DFT results

Within BEEF-vdW, C6Cl4S6Os2 (space group C2/m) (at 2 GPa) is found to have a volume of 25.0 Å³/atom.
Zn3MgSe4 (space group Pm) was studied in BLYP+U+D4, where its volume equals 23.9 Å³/atom.
Within rVV10, MoTiS3Se (space group R3m) is found to have an average DOS within approximately ±0.2 eV of the Fermi level of 0.428 states/eV per atom, a shear modulus (VRH average) of 26.85 GPa, a Young's modulus E in the Hill approximation of 68.52 GPa, a single-crystal elastic constant C11 of 163.8 GPa, a single-crystal elastic constant C12 of 53.13 GPa and a single-crystal elastic constant C13 of 15.50 GPa.
Within PBEsol, LaGeO2Br (space group I4mm) (remark: without LO-TO splitting) is found to have an ω_max(Γ) of 437 cm^-1.
RuSrBa2S6 (space group I4/m) (at 3 GPa) was studied in PBEsol, where its volume strain εV equals -4.314 %.
BiAg2AsSe4 (space group Imma) was studied in PBEsol, where its average DOS within approximately ±0.4 eV of the Fermi level equals 0.175 states/eV per atom.
Ti2NiFeO6 (space group R3) was studied in LDA+U, where its total magnetic moment per atom equals 0.60 μB per atom.
In the lab, unstrained ZrB2 (P6/mmm) shows a volume of 10.18 Å³/atom (diffraction). Within PET-OMat-S (machine-learned potential), AlB2-type zirconium boride (-2% axial strain in the [1-100] direction) is found to have a volume of 10.2 Å³/atom.
Within r²SCAN, Sn3AlLa12 (space group P4/mmm) is found to have a volume of 31.9 Å³/atom.
In experiments on unstrained MoC (NaCl type, Fm-3m), the band gap is 0 eV (a metal, no gap). γ-MoC (space group P-6m2) (+0.75% biaxial strain in the (0001) plane) was studied in HISS, where its computed E_gap equals 0.00 eV.
Within r2SCAN+rVV10, SnGeP4Te8 (space group C2/m) is found to have an average of the 6 shortest interatomic distances from the P site of 2.836 Å.
WMoIr2Co4 (space group Amm2) was studied in SevenNet-0 (machine-learned potential), where its incompressibility equals 267 GPa.
Al6RuCo5 (space group Cmmm) was studied in PBEsol, where its lowest zone-centre optic mode frequency (negative when imaginary) equals 155.6 cm^-1.
Within rev-vdW-DF2, Pb3Cl4Br2 (space group P-3m1) is found to have a ΔHf of -1.24 eV per atom.
M-type LuTaO4 (space group C2/c) (+2% biaxial strain in the (100) plane, other dimensions held) was studied in HSE06 (remark: doubtful), where its electron effective mass m* equals 1.33 m_e.
AlZn3La (space group I4mm) (-0.8% axial strain in the [110] direction) was studied in r²SCAN, where its volume equals 19.6 Å³/atom.